Computed values

In the lab, Co (Fm-3m) shows a volume of 11.17 Å³/atom (diffraction). GGA-PBEsol gives β-Co (spin polarization neglected) a volume of 10 Å³ per atom.